| compound | symmetry | functional | atomic volume [Å^3/atom] | observed |
|---|---|---|---|---|
| lanthanum tantalate | No. 15 | DFT-PBE | 14.1 | LaTaO4 (Cmc21): volume = 13.70 Å³/atom (diffraction) |
| NiV2 | Fm-3m | DFT-PBEsol | 13.9 | - |